At the r²SCAN level, Ag8Hg3Ge4MoO16 [C2] shows a largest atomic moment of 0.77 μB, a magnetisation of 0.00 T and a lead of parallel spins over the best other order of -10 meV per magnetic atom.
According to the study of a defect (r2SCAN+rVV10, against HSE06's band edges), Ni on Sb's site in Sb8Se9S3 [P-1] has a defect's formation energy in mid-gap, under the growth that favours it of 0.94 eV.
At the r2SCAN+rVV10 level, the (110) surface of cubic zinc telluride shows an ionization potential of 5.4 eV. As measured, the (110) surface of ZnTe (F-43m) has an ionisation energy of 5.76 eV ((110) face).
According to PBEsol, Ti2SiN [#194] has a shear modulus of 121 GPa and a Young's modulus of 301 GPa.
At the TASK level, Ca5Si2N6 [#12] shows a theoretical excess of the least direct gap over the band gap in TASK of 0.02 eV.
According to PBEsol, Mn16Rh15GaSi16 [#8] has a formation energy of -0.5 eV per atom.
According to r2SCAN+rVV10, Tl2HgSiSe4 [#121] has a density of 7.37 g/cm³, an energy above competing phases of 0 meV/atom and a cohesive energy of 3.10 eV/atom. In the lab, it shows a density of 7.39 g/cm³ (tetragonal, X-ray density).
According to a hydrogen-like model (on r2SCAN's band mass), the point defect Sn_In in bixbyite indium sesquioxide [#206] (remark: a hydrogen-like estimate) has a defect's donor level, below the conduction-band bottom of 0.03 eV and a defect's deepest level, from the nearer band edge of 0.03 eV.
At the r²SCAN level, TaMo8 [#139] shows a density of 11.03 g/cm³, an energy above competing phases of 3 meV/atom, a cohesive energy of 5.93 eV/atom and a states at Fermi level of 0.44 per eV per atom.
According to r²SCAN, ZrPd2P2 [#164] has a bulk modulus of 155 GPa.
At the r2SCAN+rVV10 level, Cs2Ga3(As3O10)(AsO4)2 [C2/c] shows a net magnetic moment of 0.0 μB per atom.
At the r²SCAN level, CsPd5As3 [Cmcm] shows a formation energy of -0.5 eV per atom.
At the DD-r2SCANH with spin-orbit coupling level, Cd5Se4S [#119] shows a theoretical band gap of 1.8 eV.
According to r²SCAN, Sc2Se5O13 [#2] has a density of 4.15 g/cm³, an energy above competing phases of 0 meV/atom and a cohesive energy of 4.45 eV/atom.
At the r²SCAN level, Ti63Ga [#42] shows a shear modulus of 52 GPa and a Young's modulus of 136 GPa.
According to r²SCAN, the (113) surface of Mg6AuIn3 [#11] has a surface energy of 0.6 J/m².